Calculated properties

According to r2SCAN, the B2 GdZn(211) surface has a work function φ of 3.2 eV.
According to r2SCAN, monoclinic NaYO2 [C2/c] has a formation energy per atom of -3.1 eV atom⁻¹.
At the r2SCAN level, the rhombohedral Zr3Pd4(11-20) surface [R-3] shows a surface formation energy of 1.6 J/m².
According to r2SCAN, a neutral vacant N site (Va_N) in rhombohedral LiMoN2 [R3m] has a net magnetic moment of the vacancy supercell relative to the pristine supercell of -6.23 μ_B.
At the r2SCAN+rVV10 level, LaCuI [C2/m] (orbitals: Cu I La) shows a monolayer ionization potential of 4.37 eV, a vacuum level offset ΔE_vac between the two sides of an isolated layer of 0.00 eV, a calculated band gap shift of the free-standing single layer relative to the bulk of 0.00 eV, a net magnetic moment per unit area of a freestanding monolayer of 0 μB per nm² and an exfoliation energy per unit area of 14.1 meV Å⁻².
At the r2SCAN level, hexagonal Sc3IrAl3Si2 [P-62m] shows a surface energy of the most stable facet and termination of 1.48 J/m².
At the r2SCAN level, cubic La3YO6 [Ia-3] shows an EST (hole) of 0.32 eV and a self-trapped hole level depth of 1.35 eV.
According to HSE06, Rh7MoSe36Cl24 [P1] has a calculated VBM–CBM gap of 2.1 eV.
According to a hydrogen-like model (on r2SCAN+rVV10's band mass), Cd in an interstitial position (Cd_i) in triclinic In5SnSb3Te [P1] (remark: a hydrogen-like estimate) has a donor ionization energy ΔED from the conduction band edge of 0.00 eV and a deepest defect transition level, from the nearer of the VBM and CBM of 0.01 eV.
According to RPBE, monoclinic CoNi3Si4 [P21/m] (face: (2 1 0)) (remark: on (210)) has an E_pzc from RPBE of 0.12 V and a double-layer capacitance (RPBE) of 16.8 μF/cm².
Experiment gives Pb3(AsO4)2 (P21/c) a formation enthalpy of -1780.2 kJ/mol (298 K). According to r2SCAN, monoclinic Pb3(AsO4)2 [P21/c] has a formation energy per atom of -1.4 eV atom⁻¹.
At the r2SCAN level, Mn2Co [Imma] shows a net magnetization of 1.7 μB/atom.
Measurements on GaAs0.75P0.25 (alloy, F-43m) find a band gap of 1.72 eV (film, photoluminescence). At the G0W0@r2SCAN level, cubic ordered GaAs0.75P0.25 [P-43m] (start: r²SCAN) shows a minimum direct gap from r²SCAN-based G₀W₀ of 1.79 eV and a ΔEg (direct minus fundamental, G0W0 from r²SCAN) of 0.00 eV.
According to r2SCAN, ThRu2P2 [Pnma] has a net magnetization of 0.0 μB/atom.
According to HSE06, rhombohedral KSmO2 [R-3m] (remark: 4f levels left out) has a calculated Eg (direct) of 5.42 eV and a bandgap calculated with spin–orbit coupling (SOC) of 5.23 eV.
At the G0W0@r2SCAN level, δ-SrSiO3 shows a calculated G0W0 band gap of 7.63 eV.